crystal  space group  case  method  calculated band gap [eV]  measured
cubic diamond (carbon)  -  -  HSEsol  5.20  band gap 5.47 eV (diamond)
GaAlBN3  P3m1, #156  12 GPa  GW (G₀W₀@PBE)  4.12  -